* monoclinic V₂Sr₂O₇ (C2/m): PET-OMat-S (machine-learned potential) volume per atom 17.2 Å^3/atom; vs expt.: V2Sr2O7 (P41): volume 14.50 Å³/atom (diffraction)
* WSeS (C2/m), C2/m order with 65% unlike pairs: BEEF-vdW (remark: doubtful: it includes the strain energy of another functional's geometry) enthalpy of formation -0.64 eV per atom
* L12 Ir₃Zr (Pm3̄m), at 2 gigapascals: HISS+SOC single-crystal elastic constant C44 250.4 GPa, Poisson's ratio (Voigt–Reuss–Hill average) 0.242, longitudinal wave velocity of the polycrystalline aggregate 5.655 km s⁻¹, aggregate shear-wave velocity VS 3.298 km s⁻¹, ΘD (elastic) 441.0 K
* Mn3Co2IrSi6 (C2/m): DFT-r2SCAN average DOS within approximately ±0.4 eV of the Fermi level 0.293 states/eV per atom, G_Hill 102.0 GPa, Young's modulus E in the Hill approximation 270.0 GPa, Poisson's ratio (Voigt–Reuss–Hill average) 0.324, longitudinal wave velocity of the polycrystalline aggregate 6.918 km s⁻¹, aggregate shear-wave velocity VS 3.531 km s⁻¹
* tetragonal Sn₂InCo₄Sb (I4/mmm): DFT-PBEsol enthalpy of formation 0.33 eV per atom
* tetragonal AgNi₆Rh (P4/mmm): optPBE-vdW (remark: doubtful: it includes the strain energy of another functional's geometry) enthalpy of formation 0.13 eV per atom
* orthorhombic Li₄Rb₃KTe₄ (Fmm2): GW (G₀W₀@r2SCAN) computed bandgap 3.81 eV
* monoclinic Al₂CaSrO₅ (Cm): sX-LDA computed bandgap 4.61 eV
* trigonal ThNa₂P₂ (P3̄m1): DFT-r2SCAN effective mass of electrons 0.66 m_e
* rhombohedral CdTe (R3m): DFT-r2SCAN single-crystal elastic constant C33 68.60 GPa, single-crystal elastic constant C44 11.75 GPa, Poisson's ratio (Voigt–Reuss–Hill average) 0.346, longitudinal wave velocity of the polycrystalline aggregate 3.221 km s⁻¹, aggregate shear-wave velocity VS 1.565 km s⁻¹, ΘD (elastic) 159.6 K; vs expt.: CdTe (cubic, F-43m): Debye temperature 160 K; CdTe (zincblende, F-43m): Poisson's ratio 0.41, longitudinal speed of sound 3.35 km/s, transverse speed of sound 1.7 km/s (300 K)
* Ni2In-type SrF2 (P63/mmc): mBJ median photon energy of the optical transitions 19.37 eV
* tetragonal Fe₅Ge (P4/mmm): DFT-PBEsol (remark: doubtful: it relaxed to a cell whose proportions differ from the given one's by over 8%) enthalpy of formation -0.03 eV per atom
* InSiTe3 (P-31m), +3% shear strain between [11-20] and [1-100]: r2SCAN+D3(BJ) strong-absorption onset (α = 10 μm⁻¹) 1.588 eV, reflectance at 589 nm 37.62 %, refractive index at 589 nm 3.954, imaginary refractive index (589 nm) 0.902, refractive index at 193 nm 1.363, imaginary refractive index (193 nm) 2.602
* tetragonal Pt₂Pu₂Ge (P4/mbm): r2SCAN-L (remark: not the ground state) total magnetic moment per atom 1.98 μB per atom
* tetragonal CuNi₂Rh₄Co (P4mm): DFT-PBEsol enthalpy of formation 0.08 eV per atom
* SnSiO4 (Cc), +3% shear strain between [001] and [010]: PET-MAD-S 1.6 (machine-learned potential) strain-induced change in total energy 1.112 meV atom⁻¹, τ 0.601 GPa